First-principles data

We ran r2SCAN+rVV10 on Y$_{2}$InBN$_{4}$ (space group #8) and found that its average volume per atom is 17 Å³/atom. We ran MACE-MPA-0 (machine-learned potential) on InAlPAs (space group Pmm2) and found that its average volume per atom is 25 Å³/atom. We ran DFT (LDA) on a sheet of NiOCl and found that its N(E) within ~0.2 eV of E$_{F}$ is 0.741 states/eV per atom. We ran SevenNet-l3i5 (machine-learned potential) on La$_{5}$Si$_{3}$ (space group #193) and found that its average volume per atom is 30 Å³/atom. When La5Si3 (I4/mcm) is measured, the volume is 28.05 Å³/atom (diffraction). We ran SCAN on GaInN2 (space group P3m1) and found that its calculated E$_{gap}$ is 0.6 eV. Measurements on In0.5Ga0.5N (alloy, wurtzite, P63mc) find a band gap of 1.75 eV (film, 295 K, optical absorption). We ran DFT (r2SCAN) on cubic magnesium germanide (fixed Mg$_{2}$Si cell) and found that its compression modulus is 59 GPa. As measured, unstrained Mg2Ge (Fm-3m) has a bulk modulus of 54.6 GPa (Voigt average from measured stiffnesses). When rock-salt MgS (space group Fm-3m) (+1.8% shear strain between [001] and [110]) is calculated with DFT-PBE (remark: without LO-TO splitting), the top zone-centre optical mode is 224 1/cm. Measurements on unstrained MgS (Fm-3m) find a highest zone-centre phonon of 240 cm⁻¹ (infrared spectroscopy). We ran DFT-PBE on GeSc$_{2}$Se$_{4}$ (space group #119) and found that its average volume per atom is 24 Å³/atom. We ran r2SCAN+D3(BJ)+SOC on InB$_{5}$P$_{6}$ (space group #38) and found that its N(E) within ~0.4 eV of E$_{F}$ is 0.090 states/eV per atom. When ZrTaC$_{2}$ (space group #166) (+2.4% uniaxial strain parallel to [0001]) is calculated with PET-OMat-S (machine-learned potential), the strain energy is 8.571 meV atom⁻¹ and the σ$_{uniaxial}$ (tensile > 0) is 9.409 GPa. We ran DFT-PBEsol on Ga6SbAs5 (space group P3m1) (+3% biaxial strain in the (11-20) plane) and found that its average volume per atom is 25 Å³/atom. When Ge5Si9 (space group R3m) is calculated with GFN1-xTB (tight binding), the calculated E$_{gap}$ is 0.2 eV.